Calculated properties

Compound  Space group  System  Functional  Remark  Result  measured
tetragonal As1 Bi1 O4  #82  -  GGA-PBEsol  without LO-TO splitting  top zone-centre optical mode 814 1/cm  -
cubic Al1 Sb1  #216  on the lattice of GaSb  GGA-PBE  -  bulk modulus B_0 51 GPa  unstrained Al1 Sb1 (F-43m): bulk modulus = 58.2 GPa
hcp Co  P63/mmc  -  DFT-LDA  doubtful  average Fermi velocity 3.225 10⁵ m/s  -
rhombohedral C4 Ge1 Pb5  #160  -  PET-MAD-S 1.6 (machine-learned potential)  -  C44 24.08 GPa  -